Calculations on TaHfN2 [P-6m2] with PET-OMAD-S (machine-learned potential) yield a V/N of 10.9 A^3/atom.

Calculations on InBN2 [P-4m2] with DFT (PBEsol) yield a density of 6.459 g/cc, a nearest-neighbor distance averaged over all atoms of 1.775 Å, a length of lattice vector a of 2.916 Å, a lattice constant c of 4.644 Å and a mean distance between the boron site and the 4 closest atoms of 1.664 Å.

Calculations on ordered Sr0.5Ca0.5Ga4 [Cmmm] with PBE+D4 (remark: doubtful: it includes the strain energy of another functional's geometry) yield an E_f of -0.37 eV/atom.

Calculations on BaCu2S2 [I4/mmm] with CHGNet 0.3.0 (machine-learned potential) yield a V/N of 19.4 A^3/atom. Experiment gives BaCu2S2 (Pnma) a volume of 19.67 Å³/atom (diffraction).

With HSE06@PBE, we obtain for Bi2YO4Cl [P4/mmm] a computed E_g^dir of 2.750 eV.

Calculations on AlWTiC [P-6m2] with LAK yield a N(E) within ~0.2 eV of E_F of 0.542 states/eV per atom.

Calculations on B2 RuV [Pm-3m] with DFT-LDA yield a N(E) within ~0.2 eV of E_F of 1.580 states/eV per atom and an average Fermi velocity of 3.070 10⁵ m/s.

With DFT (PBEsol), we obtain for V3Zr [Fm-3m] a longitudinal wave speed c_L in a polycrystal of 5.302 km s⁻¹, a polycrystalline transverse sound velocity of 1.951 km s⁻¹ and a Debye characteristic temperature from elastic data of 267.4 K.

With DFT (PBEsol), we obtain for PdAuSnSb [P3m1] an E_f of -0.33 eV/atom.

Calculations on hcp lanthanum [P63/mmc] ((10-10) in-plane biaxial strain of -2.25%) with DFT (PBEsol) yield a N(E) within ~0.2 eV of E_F of 1.733 states/eV per atom, a Drude plasma energy ħω_p averaged over directions of 5.438 eV, a direction-averaged resistivity scaling figure of merit (ρ_0λ) of 8.091 10⁻¹⁶ Ω m², an elastic strain energy of 7.191 meV/atom and an average of the two in-plane principal stresses (tension taken as positive) of -1.472 GPa.

With PBEsol+D3, we obtain for ZnKP [P63/mmc] an E_f of -0.46 eV/atom.

With LAK, we obtain for InPt3 [Pm-3m] (using the Ag3In cell parameters) a N(E) within ~0.2 eV of E_F of 0.971 states/eV per atom and an average Fermi velocity of 3.239 10⁵ m/s.

Calculations on ordered Cd0.5Hg0.5Te [P3m1] with DFT (PBE) yield an E_f of -0.31 eV/atom.

Calculations on CdZnC2O6 [R-3] with DFT (PBE) yield a highest phonon frequency at q = 0 for the cell used in the calculation of 1360 cm^-1 and an energy of mixing ΔE_mix (reference states: CdCO3 and ZnCO3, both in space group R-3c) of -0.054 meV/atom.

With PBE+rVV10L, we obtain for fluorite-type platinum dialuminide a V/N of 17.4 A^3/atom. When it is measured, the volume is 17.20 Å³/atom (diffraction).

Calculations on alpha-germanium telluride [R3m] (pressure: 4 GPa) with DFT (PBE) yield a computed bandgap of 0.37 eV. When GeTe (R3m) at ambient pressure is measured, the optical gap is 0.5 eV.

With DFT (PBEsol), we obtain for AgSb [P-6m2] (remark: without LO-TO splitting) a highest Γ-point phonon frequency of 129 cm^-1.

Calculations on Zn2CaP2 [P-3m1] ([0001] axis strained uniaxially by -2%) with RPBE+D3 yield a computed bandgap of 0.91 eV.

Calculations on PdCu2H2 [I4/mmm] with PET-MAD-S 1.6 (machine-learned potential) yield a lowest ω_opt(Γ) (< 0 if imaginary) of 108.1 cm^-1.

Calculations on zinc-blende BP [F-43m] with DFT (PBEsol) yield a V/N of 11.5 A^3/atom. Measurements on it find a volume of 11.68 Å³/atom (diffraction).

Calculations on rocksalt calcium sulfide ([001] axis strained uniaxially by -2%) with DFT (PBEsol) yield a reciprocal of the direction-averaged inverse hole effective mass of 0.468 m_0, a Voigt–Reuss–Hill shear modulus of 43.37 GPa, a modulus of elasticity (Hill average) of 106.5 GPa, an elastic strain energy of 4.052 meV/atom and a tension-positive uniaxial stress of -3.003 GPa.

With GFN1-xTB (tight binding), we obtain for CaF2-type cobalt disilicide ([110] axis strained uniaxially by -1%) a lowest ω_opt(Γ) (< 0 if imaginary) of 302.8 cm^-1.

With r2SCAN meta-GGA, we obtain for 3C-SiC [F-43m] (-1% uniaxial strain along [110]) an electron band mass of 0.29 m_0. Measurements on unstrained SiC (3C, F-43m) find an electron mass of 0.32 m_e (conductivity).

Calculations on ordered Ga0.5Al0.5P [P-4m2] ((110) in-plane biaxial strain of +1.2%) with PBEsol on HSE06 bands + SOC yield an orientation-averaged electron mobility at 300 K of 355.0 cm²/Vs, an average in-plane electron mobility at 300 K (strain plane) of 463.4 cm²/Vs, an orientation-averaged mobility of holes at 300 K of 250.6 cm²/Vs, an average hole mobility in the strained plane at 300 K of 224.1 cm²/Vs and a component of the hole mobility tensor normal to the strained plane at 300 K of 303.6 cm²/Vs.

With PW91, we obtain for AlYScN3 [P3m1] (remark: doubtful: it includes the strain energy of another functional's geometry) an E_f of -1.51 eV/atom.

With EAM (force field), we obtain for TiAgAl2 [P4/mmm] (remark: doubtful: it relaxed to a cell whose proportions differ from the given one's by over 8%) a lowest ω_opt(Γ) (< 0 if imaginary) of 117.9 cm^-1.

With GW (G0W0 from PBE), we obtain for rocksalt lead selenide a computed E_g^dir of 0.361 eV. When it is measured, the smallest direct gap is 0.29 eV (rocksalt, 300 K).

With PET-OMAD-S (machine-learned potential), we obtain for Au4Al3Ga5 [P-43m] a V/N of 18.4 A^3/atom.

Calculations on Al2TaTi [P4/mmm] with DFT (PBE) yield a N(E) within ~0.2 eV of E_F of 0.688 states/eV per atom.

With DFT (PBEsol), we obtain for MgZn2SSe2 [I-4m2] a reciprocal of the direction-averaged inverse hole effective mass of 0.348 m_0, a Voigt–Reuss–Hill shear modulus of 23.08 GPa, a modulus of elasticity (Hill average) of 61.66 GPa, a stiffness matrix element C11 of 103.0 GPa and a stiffness matrix element C12 of 30.87 GPa.

With DFT (PBEsol), we obtain for AlB2-type vanadium diboride a compression modulus of 300 GPa. Experiment gives VB2 (P6/mmm) a bulk modulus of 286 GPa.

Calculations on gallium arsenide (GaAs) with DFT (PBEsol) yield a V/N of 22.7 A^3/atom. Measurements on it find a volume of 22.59 Å³/atom (diffraction).